[SevenNet-0+D3(BJ) (machine-learned potential)] CFN (I4mm): elastic constant C11 = 25.72 GPa, elastic constant C12 = 33.55 GPa, elastic constant C13 = 3.49 GPa, elastic constant C33 = 82.83 GPa, elastic constant C44 = -4.54 GPa
[PBEsol] TiSnN₂H₂ (P4mm): lowest optical phonon at the zone centre (negative if imaginary) = -596.5 cm⁻¹
[LAK] NbSn₂PtTe₈ (P2/m): density of states within about 0.4 eV of the Fermi level = 0.470 states/eV per atom
[r²SCAN] H₄MnP₃NS₆ (R3): volume = 17.6 Å³/atom
[r²SCAN+rVV10] C7H5Br2NO2 (P-1) (remark: doubtful): mean electron mass = 5.28 m_e
[PBEsol] Al₄InGaP₄As₂ (Cm): volume = 22.0 Å³/atom
[HSE06] FeGe₂ (P4/mmm), spins antiparallel between neighbouring (110) planes: theoretical band gap = 0.00 eV; vs experiment: FeGe2 (I4/mcm): band gap = 0 eV (metallic, no gap)
[LDA] Ru (Fm-3m), -1% biaxial strain parallel to (111): theoretical band gap = 0.00 eV; vs experiment: unstrained Ru (hexagonal, P63/mmc): band gap = 0 eV (a metal, no gap)
[MACE-MPA-0 (machine-learned potential)] SrCoCuZn (R3m): elastic constant C44 = 15.53 GPa, Poisson's ratio (Hill average) = 0.259, longitudinal speed of sound in a polycrystal = 4.009 km/s, transverse speed of sound in a polycrystal = 2.286 km/s, elastic Debye temperature = 275.2 K
[PBEsol] ScMn₃Au₁₂ (P4/mmm), in the ScMn₃Pd₁₂ lattice: theoretical band gap = 0.00 eV
[HSEsol] Heusler TiPd2Al (Fm-3m): volume = 14.6 Å³/atom
[r²SCAN] Ca₃SiO₅ (I4/mcm): theoretical smallest direct gap = 4.716 eV
[MS-PBEl] CaAuGa₆ (P4/mmm) (remark: doubtful: the k-mesh, or the interpolation on it, may be too coarse): density of states within about 0.2 eV of the Fermi level = 0.284 states/eV per atom
[HSE06] PdIn₂ (Fm-3m) (remark: without LO-TO splitting): top optical phonon = 149 cm-1
[LDA] CaCoOS (Cmc21): net moment = 0.00 μB/atom
[r²SCAN] Pb5SnZnSe7 (R3m), at 3 GPa: volume = 26.2 Å³/atom
[PBEsol+D3(BJ)] AlBPSb (Pm), -3% biaxial strain parallel to (001): density of states within about 0.2 eV of the Fermi level = 0.190 states/eV per atom
[r²SCAN] ordered Ga₀.₄Sc₀.₆N (C2/m): volume = 10.7 Å³/atom
[PBEsol] ZrNi7 (P-6m2): energy of formation = -0.16 eV/atom
[PBEsol] RbYIn₂Br₆ (R3): energy of formation = -1.48 eV/atom
[SevenNet-0+D3(BJ) (machine-learned potential)] C₉Cl₅N (P-1): shear modulus (Hill average) = 4.97 GPa, Young's modulus (Hill average) = 12.87 GPa, Poisson's ratio (Hill average) = 0.294
[SCAN] AgYTe₂ (I-42d): mean electron mass = 0.99 m_e
[r²SCAN+rVV10] YSc2In2N5 (R3m), +1.5% uniaxial strain along [0001]: theoretical band gap = 1.50 eV
[LDA] HfCr₄Al₃ (P4/mmm): density of states within about 0.2 eV of the Fermi level = 0.713 states/eV per atom, spin polarisation near the Fermi level = -16.50 %, largest spin moment on one atom = 2.579 μB
[PBEsol] Al₈N₄AsP₃ (Cm), +1.5% uniaxial strain parallel to [010]: energy relative to the unstrained cell = 1.613 meV/atom, uniaxial stress, positive in tension = 2.507 GPa
[r²SCAN] ordered Cd₀.₅Hg₀.₅S (Pmc2₁): volume = 25.7 Å³/atom
[CAM-B3LYP] C₃H₁₂AlN (R3m), in the C₃H₁₂GaN lattice: theoretical band gap = 9.85 eV
[BEEF-vdW] TiS₂ (R-3m), under an applied pressure of 2 GPa: density of states within about 0.2 eV of the Fermi level = 0.126 states/eV per atom
[PET-MAD-S 1.6 (machine-learned potential)] Ta6InBi (Pm-3) (remark: without LO-TO splitting): top optical phonon = 192 cm-1
[HSEsol] CSe₂ (P4₂/mnm), shear strain of +1.5% between the [110] and [001] directions: theoretical band gap = 3.21 eV
[HSEsol] NbAs (I4₁md), -0.75% uniaxial strain parallel to [110]: volume = 16.8 Å³/atom; vs experiment: unstrained NbAs (I41md): volume = 17.39 Å³/atom (diffraction)
[HSE12s] Hf2Ti4NiSb (Pm), +0.8% biaxial strain in the (100) plane: volume = 17.8 Å³/atom